First-principles data

formula, space group, experiment, method, cell volume per atom [Å³/atom]
K2CuIn3Se6, "C2/c, no. 15", "volume 28.88 Å³/atom (293 K, diffraction)", PBE+D3, 28.9
Bi3O4Cl, "C2/c, no. 15", "volume 18.66 Å³/atom (293 K, diffraction)", LAK, 19.9
rock-salt YS, Fm-3m, volume 20.65 Å³/atom (diffraction), optB86b-vdW, 20.8
LBO (LiB3O5), Pna21, "volume 8.98 Å³/atom (173 K, diffraction)", optB86b-vdW, 9.0
VCl3, R-3, volume 22.62 Å³/atom (diffraction), DFT (LDA), 20.2
InBr, Cmcm, volume 32.67 Å³/atom (diffraction), r²SCAN+D4, 31.7
Ti2Ga, "P63/mmc, no. 194", volume 16.15 Å³/atom (diffraction), DFT-r2SCAN, 16.1
Ba2B6O9(OH)4, "P21, no. 4", "volume 9.86 Å³/atom (296 K, diffraction)", DFT-HSE06, 10.0
Ni3Ti-type TiPd3, -, TiPd3 (Pm-3m): volume 13.94 Å³/atom (diffraction), "PET-MAD (a learned potential that was trained on r²SCAN), at its own relaxed structure and not DFT's", 14.8
cubic zinc telluride, -, volume 28.22 Å³/atom (diffraction), optB88-vdW, 29.3
chalcopyrite copper aluminum disulfide, "I-42d, no. 122", volume 18.57 Å³/atom (diffraction), vdW-DF2, 20.1
PdSn2, "I41/acd, no. 142", volume 21.37 Å³/atom (diffraction), RPBE, 23.1